DFT results

LDA gives GaAlO3 (R32, rhombohedral) (on the lattice of InAlO3) (remark: without LO-TO splitting) a highest phonon wavenumber at q = 0 (without LO–TO splitting) of 574 cm-1. PBEsol predicts that V2CSi (R-3m, rhombohedral) (remark: without LO-TO splitting) has a highest phonon wavenumber at q = 0 (without LO–TO splitting) of 742 cm-1. As measured, MgWO4 (P2/c) has a highest zone-centre phonon of 917 cm⁻¹ (Raman spectroscopy). PBEsol predicts that magnesium wolframate (Cmcm, orthorhombic) (remark: without LO-TO splitting) has a highest phonon wavenumber at q = 0 (without LO–TO splitting) of 975 cm-1. PBE gives titanium orthosilicate (F-43m, cubic) (remark: without LO-TO splitting) a highest phonon wavenumber at q = 0 (without LO–TO splitting) of 1052 cm-1. LDA gives tin(II) oxide (Pmn2_1, orthorhombic) (remark: without LO-TO splitting) a highest phonon wavenumber at q = 0 (without LO–TO splitting) of 480 cm-1. LDA predicts that RuNiAl2 (P4/mmm, tetragonal) (remark: without LO-TO splitting) has a highest phonon wavenumber at q = 0 (without LO–TO splitting) of 395 cm-1. PET-MAD-S 1.6 (machine-learned potential) gives TiTa2NbC4 (P2/m, monoclinic) (remark: without LO-TO splitting) a highest phonon wavenumber at q = 0 (without LO–TO splitting) of 678 cm-1. PBEsol predicts that TaTiW2 (P2/m) (remark: without LO-TO splitting) has a highest phonon wavenumber at q = 0 (without LO–TO splitting) of 271 cm-1. As measured, HgSe (F-43m) has a highest zone-centre phonon of 133 cm⁻¹ (90 K, Raman scattering). PBE gives zinc-blende mercury(II) selenide (remark: without LO-TO splitting) a highest phonon wavenumber at q = 0 (without LO–TO splitting) of 114 cm-1. MACE-MPA-0 (machine-learned potential) predicts that Ni2AuPb (Fm-3m) (remark: without LO-TO splitting) has a highest phonon wavenumber at q = 0 (without LO–TO splitting) of 136 cm-1. PBE predicts that HfZrSe4 (I-4m2, tetragonal) (+1.5% uniaxial strain along [001]) (remark: without LO-TO splitting) has a highest phonon wavenumber at q = 0 (without LO–TO splitting) of 196 cm-1. r2SCAN predicts that TaW2 (Fmmm, orthorhombic) (-0.75% biaxial strain in the (001) plane) (remark: without LO-TO splitting) has a highest phonon wavenumber at q = 0 (without LO–TO splitting) of 195 cm-1. Experimentally, ZnS (F-43m) has a highest zone-centre phonon of 276.9 cm⁻¹ (inelastic neutron scattering at room temperature). PBEsol predicts that zinc-blende ZnS (F-43m, cubic) (remark: without LO-TO splitting) has a highest phonon wavenumber at q = 0 (without LO–TO splitting) of 279 cm-1. LDA gives Zn2N (R-3m, rhombohedral) (remark: without LO-TO splitting) a highest phonon wavenumber at q = 0 (without LO–TO splitting) of 376 cm-1. r2SCAN predicts that α-titanium (P6_3/mmc, hexagonal) (+2.25% uniaxial strain along [0001]) (remark: without LO-TO splitting) has a highest phonon wavenumber at q = 0 (without LO–TO splitting) of 164 cm-1. When unstrained CuCl (F-43m) is measured, the highest zone-centre phonon is 166 cm⁻¹ (4.2 K, inelastic neutron scattering). GFN1-xTB (tight binding) gives zinc-blende copper monochloride (F-43m, cubic) (-1.5% biaxial strain in the (110) plane) (remark: without LO-TO splitting) a highest phonon wavenumber at q = 0 (without LO–TO splitting) of 225 cm-1. rigid-ion Morse (force field) gives Li2MgGeO4 (C2/m) (remark: without LO-TO splitting) a highest phonon wavenumber at q = 0 (without LO–TO splitting) of 814 cm-1. MACE-MPA-0 (machine-learned potential) gives Li2TaAsO6 (R3, rhombohedral) (remark: without LO-TO splitting) a highest phonon wavenumber at q = 0 (without LO–TO splitting) of 825 cm-1. PBEsol predicts that cubic perovskite CaNbO3 (Pm-3m, cubic) (remark: without LO-TO splitting) has a highest phonon wavenumber at q = 0 (without LO–TO splitting) of 663 cm-1. Measurements on GaN (F-43m) find a highest zone-centre phonon of 552 cm⁻¹. vdW-DF2 gives gallium mononitride (P-6m2, hexagonal) (remark: doubtful: it relaxed to a cell whose proportions differ from the given one's by over 8%; without LO-TO splitting) a highest phonon wavenumber at q = 0 (without LO–TO splitting) of 663 cm-1. rigid-ion Morse (force field) predicts that Ca2ZrTiO6 (P4/mmm, tetragonal) (remark: without LO-TO splitting) has a highest phonon wavenumber at q = 0 (without LO–TO splitting) of 1026 cm-1. When KLuS2 (R-3m) is measured, the highest zone-centre phonon is 287 cm⁻¹ (single crystal, 300 K, Raman). MACE-MPA-0 (machine-learned potential) predicts that potassium lutetium sulfide (R-3m, rhombohedral) (remark: without LO-TO splitting) has a highest phonon wavenumber at q = 0 (without LO–TO splitting) of 272 cm-1. PBE gives CuAu-I ordered InGaAs2 (P-4m2) (+0.75% biaxial strain in the (001) plane) (remark: without LO-TO splitting) a highest phonon wavenumber at q = 0 (without LO–TO splitting) of 220 cm-1. PBE gives cubic strontium hafnium oxide (Pm-3m, cubic) (+0.8% uniaxial strain along [110]) (remark: without LO-TO splitting) a highest phonon wavenumber at q = 0 (without LO–TO splitting) of 568 cm-1. PET-OMat-S (machine-learned potential) gives Pd3Ir (C2/c, monoclinic) (remark: without LO-TO splitting) a highest phonon wavenumber at q = 0 (without LO–TO splitting) of 231 cm-1. PBEsol gives YSc4N5 (I4/m, tetragonal) (+2% biaxial strain in the (110) plane) (remark: without LO-TO splitting) a highest phonon wavenumber at q = 0 (without LO–TO splitting) of 565 cm-1. rigid-ion Morse (force field) predicts that CaZrO3 (I4/mcm) (remark: without LO-TO splitting) has a highest phonon wavenumber at q = 0 (without LO–TO splitting) of 974 cm-1. GFN1-xTB (tight binding) gives B2NP (R3m, rhombohedral) (+2% biaxial strain in the (0001) plane) (remark: without LO-TO splitting) a highest phonon wavenumber at q = 0 (without LO–TO splitting) of 943 cm-1. Stillinger-Weber (force field) gives a sheet of tungsten(IV) sulfide (remark: without LO-TO splitting) a highest phonon wavenumber at q = 0 (without LO–TO splitting) of 486 cm-1. PBE gives theta-tantalum(III) nitride (P-6m2, hexagonal) (remark: without LO-TO splitting) a highest phonon wavenumber at q = 0 (without LO–TO splitting) of 528 cm-1. PET-MAD-S 1.6+D3(BJ) (machine-learned potential) gives ZrSiC2 (P6_3mc, hexagonal) (remark: without LO-TO splitting) a highest phonon wavenumber at q = 0 (without LO–TO splitting) of 874 cm-1. LDA gives rock-salt ScSb (Fm-3m) (remark: without LO-TO splitting) a highest phonon wavenumber at q = 0 (without LO–TO splitting) of 228 cm-1.